Computed values

mercury telluride (space group F-43m), (110) face, t$_{film}$ = 11.5 Å by r2SCAN => γ$_{surf}$ 0.16 J m⁻²
TiS (space group P63/mmc), (10-10) surface, 8.5 Å film by SevenNet-l3i5 (machine-learned potential) => γ$_{surf}$ 0.83 J m⁻²
ZrNb$_{3}$B$_{8}$ (space group P6/mmm) by r2SCAN => average DOS within approximately ±0.4 eV of the Fermi level 0.290 states/eV per atom
ZrTi$_{2}$SnTe$_{8}$ (space group P2/m), neutral point defect $\mathrm{v_{Te}}$ (next to 2 Ti and 1 Zr), 24 atoms/cell by r2SCAN+rVV10 => average DOS within approximately ±0.4 eV of the Fermi level 0.367 states/eV per atom
TaNb3N4 (space group Pmm2), Sb substituting for Nb (site 3 of 3), 16.7% Sb by HSEsol => calculated widest DOS gap near the Fermi level E$_{F}$ 0.388 eV, calculated E$_{LUMO}$ − E$_{HOMO}$ 0.388 eV
α-silicon nitride by PBE => E$_{form}$ -1.06 eV atom⁻¹; vs lab value: formation enthalpy = -828.7 kJ/mol, or -1.227 eV/atom (powder, 298.15 K, fluorine combustion calorimetry)
Nowotny–Juza LiMgAs, neutral point defect $\mathrm{v_{Mg}}$, 48 atoms/cell by r2SCAN => mean radial displacement of the defect's first coordination shell (positive outward) 0.110 Å, largest displacement of a host atom 0.222 Å
rocksalt lithium hydride, (110) face, t$_{film}$ = 9.8 Å by PBEsol => ionization energy 4.14 eV
Ti2N2O (space group Cmc21) by PBEsol (remark: doubtful) => hole effective mass (harmonic mean over directions) 1.752 m0
aragonite-type lead carbonate by PBE => cell parameter a 6.283 Å, length of lattice vector b 5.237 Å, cell parameter along the c axis 8.567 Å, ρ 6.296 g/cm3, ⟨d$_{NN}$⟩ 1.563 Å, minimum interatomic distance 1.302 Å; vs lab value: a = 6.147, b = 5.183, c = 8.499 Å (diffraction, on the paper's own axes), density = 6.6 g/cm³ (cerussite, specific gravity)
TaW$_{6}$ (space group I4/mmm) by PBE => average DOS within approximately ±0.4 eV of the Fermi level 0.406 states/eV per atom
rutile manganese(II) fluoride, (001) face, t$_{film}$ = 8.3 Å by PBEsol (remark: not the ground state; doubtful: differences from other cells or methods may come from unequal k-meshes, smearings or other settings) => maximum local spin moment 3.972 Bohr magnetons
PdNb$_{2}$S$_{3}$Se$_{3}$ (space group Cm), two-dimensional (2D) nanosheet, 2-layer-thick film by PBE+D3(BJ) (remark: doubtful) => WF 5.31 eV
HZO (space group P2$_{1}$/c) by PBEsol => minimum interatomic distance 2.073 Å
NiCu (space group Pm-3m), (110) face, t$_{film}$ = 5.9 Å by EAM (force field) => γ$_{surf}$ 2.48 J m⁻²
Be$_{2}$Ge$_{2}$AsP$_{3}$ (space group Pm) by AM05 (remark: doubtful: it includes the strain energy of another functional's geometry) => enthalpy of mixing ΔH$_{mix}$ from the R3m end members BeGeAs$_{2}$ and BeGeP$_{2}$ 4.086 meV/atom
HfO2 (space group P42/nmc), neutral Hf vacancy, 24-atom cell, Hf-rich by PW91 (remark: doubtful: it includes the strain energy of another functional's geometry) => formation energy E$_{f}$ 15.96 eV
InSbTe$_{3}$ (space group R3m), two-dimensional (2D) nanosheet, 2-layer-thick film by PBE+D3(BJ) => WF 4.47 eV
ZrTiSi$_{2}$ (space group P2$_{1}$/m), (010) face, t$_{film}$ = 7.4 Å by r2SCAN => WF 3.69 eV
W$_{2}$S$_{2}$SeTe (space group P3m1), point defect $\mathrm{Mo_{W}}$ (next to 3 S and 3 Te), 1 of 8 replaced by HSE06@PBE => calculated widest DOS gap near the Fermi level E$_{F}$ 1.082 eV, calculated E$_{LUMO}$ − E$_{HOMO}$ 1.082 eV
TiZrNTe2 (space group R3m), sheet, 1 layer by LDA => E$_{form}$ -1.24 eV atom⁻¹
La$_{2}$SOTe (space group I-4m2) by r2SCAN+rVV10 => calculated electronic band gap 1.99 eV
LaMn$_{2}$Ge$_{2}$ (space group I4/mmm), (101) face, t$_{film}$ = 3.8 Å by PBEsol => net magnetic moment μ 1.24 Bohr magnetons per atom
silica (space group P2$_{1}$), (100) face, t$_{film}$ = 4.3 Å by r2SCAN => ⟨d$_{NN}$⟩ 1.623 Å, film thickness (nucleus to nucleus) 2.235 Å, minimum interatomic distance 1.604 Å
diamond (carbon), neutral point defect $\mathrm{C_{i}}$, 54 atoms/cell by PBE (remark: doubtful: the moment doesn't fit the electron count, so bands are partly filled on this k-mesh) => net μ$_{spin}$ per cell 0.967 Bohr magnetons, maximum local spin moment 0.215 Bohr magnetons
scheelite strontium tungstate (space group I4$_{1}$/a), neutral point defect $\mathrm{v_{W}}$, 24 atoms/cell by PBEsol => net μ$_{spin}$ per cell 6 Bohr magnetons, maximum local spin moment 1.267 Bohr magnetons
CdZnS2 (space group R3m), (11-20) surface, 5.9 Å film by PBEsol => ionization energy 5.93 eV
WMoSe$_{2}$Te$_{2}$ (space group P-6m2), point defect $\mathrm{Ta_{W}}$, 1 of 4 replaced by rev-vdW-DF2 => substitution energy -0.53 eV
cobalt triantimonide skutterudite, neutral point defect $\mathrm{Sb_{Co}}$, 32-site supercell, μ_Sb at the Sb-rich limit by AM05 (remark: doubtful: it includes the strain energy of another functional's geometry) => formation energy E$_{f}$ 3.27 eV
B$_{2}$NAs (space group C2/m) by vdW-DF-cx => average DOS within approximately ±0.4 eV of the Fermi level 0.143 states/eV per atom
2H-tungsten disulfide, point defect $\mathrm{Br_{S}}$, 1 of 16 replaced by rev-vdW-DF2 => cell parameter a 3.169 Å, cell parameter along the c axis 12.52 Å, average distance from the impurity site to the 3 nearest atoms 2.655 Å, lattice volume change on a per-atom basis 1.007 %
La$_{5}$YO$_{9}$ (space group Cm), neutral point defect $\mathrm{Li_{i}}$, 30 atoms/cell by PBE => net μ$_{spin}$ per cell 1 Bohr magnetons, maximum local spin moment 0.073 Bohr magnetons